First-principles data

Q: What does r²SCAN give for AlRuReO6 [P42nm]?
A: The volume per atom is 9.9 Å³ per atom.

Task: estimate the r2SCANh result for BaBi2HfO6 [R3].
Answer: volume per atom 16.0 Å³ per atom

Q: What does r2SCAN0 give for K₂LiScF₆ [No. 164]?
A: The volume per atom is 14.7 Å³ per atom.

Q: What does r²SCAN give for NaNbF₆ [No. 225]?
A: The volume per atom is 18.2 Å³ per atom.

Task: estimate the r2SCAN+U result for KCrO(SO₄) [No. 15].
Answer: volume per atom 13.3 Å³ per atom

Task: estimate the r²SCAN result for Na₃Pt₁₃B₂ [No. 191].
Answer: volume per atom 16.6 Å³ per atom

Task: estimate the r²SCAN result for Cu₂FeGeS₄ [No. 115].
Answer: volume per atom 18.9 Å³ per atom
In the lab, Cu2FeGeS4 (I-42m) shows a volume of 18.63 Å³/atom (diffraction).

Task: estimate the r2SCAN+rVV10 result for TlBiO₂ [No. 15].
Answer: volume per atom 20.4 Å³ per atom